Computed values

1. VMoSi(101̄0) surface [P6̄2m], 5.7 Å slab: r2SCAN meta-GGA mean distance to the closest neighbouring atom 2.494 Å, film thickness measured between the outermost atomic centers 4.128 Å, closest atom–atom distance 2.389 Å
2. TiBr₂I [Cmcm]: DFT-LDA average DOS within approximately ±0.4 eV of the Fermi level 1.190 states/eV per atom, largest local spin magnetic moment μ_spin 0.152 μB
3. ordered Ba₀.₅Sr₀.₅ZrO₃(1 0 0) surface [I4̄2m], 5.8 Å slab: DFT (PBEsol) electron affinity 1.37 eV
4. TiCo₂Al₅ [I4/mmm]: r2SCAN meta-GGA unit-cell parameter a 3.880 Å, c 14.37 Å, mass per unit volume 4.617 g/cm3, mean distance to the closest neighbouring atom 2.471 Å, mean separation ⟨d⟩ between cobalt and its 12 closest neighbors 2.546 Å
5. MgZn₂O₃(112̄0) surface [P3̄m1], 7.5 Å slab: OFR2 calculated electronic band gap 0.49 eV; vs expt.: MgZn2O3 (alloy, P63mc): band gap 3.99 eV (film, optical transmission)
6. ordered Sn₀.₄₃₇₅Ge₀.₄₃₇₅Si₀.₁₂₅ [P3m1], Pb on the Ge site (site 3 of 7), substituted fraction x = 1/21: r2SCAN+rVV10 substitution energy E_sub 0.64 eV
7. Al₂Te₃ [I4₁md]: SCAN0 calculated width of the largest electronic gap close to E_F 3.322 eV, calculated HOMO-LUMO gap 3.322 eV; vs expt.: Al2Te3 (phase not stated): band gap 2.4 eV
8. ordered Sr₀.₅Ca₀.₅PdP [Pmm2]: DFT (PBEsol) enthalpy of formation -1.04 eV/atom
9. ThCr2Si2-type RbCo₂Se₂(1 0 1) surface [I4/mmm], 11.0 Å slab: r2SCAN+rVV10 magnetic moment 0.97 μB/atom
10. MgCoGe [P4/nmm]: SCAN+rVV10 (remark: doubtful: it includes the strain energy of another functional's geometry) enthalpy of formation -0.30 eV/atom
11. Ba₂PN₃(1 1 0) surface [Cmcm], 16.4 Å slab: r2SCAN meta-GGA electron affinity 1.28 eV
12. MgFe₄Rh₅(1 1 0) surface [P4/mmm], 4.2 Å slab: HSE06 hybrid DFT magnetic moment 1.85 μB/atom
13. CaIn₂Ir₄Ge₄(1 0 0) surface [I4̄2m], 10.3 Å slab: r2SCAN meta-GGA E_surf 1.96 J/m^2
14. VFePtPd(1 0 0) surface [I4̄m2], 5.6 Å slab: r2SCAN meta-GGA (remark: doubtful) E_surf 2.42 J/m^2
15. ordered Nb₂In₀.₅Ga₀.₅C [P6̄m2], neutral interstitial Ar atom, 32-atom cell, μ_i = μ_i(pure element): DFT (PBEsol) E_form 6.93 eV
16. NbMo₃Se₆Te₂ [P1], Sb on the Se site (site 1 of 6), substituted fraction x = 1/12: OFR2 (remark: doubtful: the average over energy may be far from the value at the Fermi level itself, and can even change the other way) average DOS within approximately ±0.4 eV of the Fermi level 0.463 states/eV per atom
17. HfNiSi(101̄1) surface [R3̄m], 7.0 Å slab: HSE12s (remark: doubtful: it includes the strain energy of another functional's geometry) E_surf 2.13 J/m^2
18. ordered Hf₂Ge₀.₅Si₀.₅ [I422]: v2-sregTM average DOS within approximately ±0.2 eV of the Fermi level 0.398 states/eV per atom
19. PtAg₂Hg₂Cu₃ [Pmmm]: r2SCAN meta-GGA mean separation ⟨d⟩ between silver and its 12 closest neighbors 2.814 Å
20. ordered In₀.₂Ga₀.₈P₀.₂As₀.₈ [Imm2]: HSE06 hybrid DFT calculated electronic band gap 1.29 eV
21. Ni₂AgCuAl₆(112̄0) surface [P3m1], 6.2 Å slab: HSE06 hybrid DFT (remark: doubtful: it includes the strain energy of another functional's geometry) E_surf 1.35 J/m^2
22. Ba6Ag5Ga [C2/m], In substituting for Ag (site 3 of 3), 1 in 10: BEEF-vdW average DOS within approximately ±0.4 eV of the Fermi level 0.786 states/eV per atom
23. NaGdSe₂(112̄0) surface [R3̄m], 4.1 Å slab: PBEsol+D3(BJ)+U+SOC electron affinity 2.90 eV
24. Ba2IrO6 [Fm-3m], (110) surface, 11.4 Å film: mBEEF work function φ 5.58 eV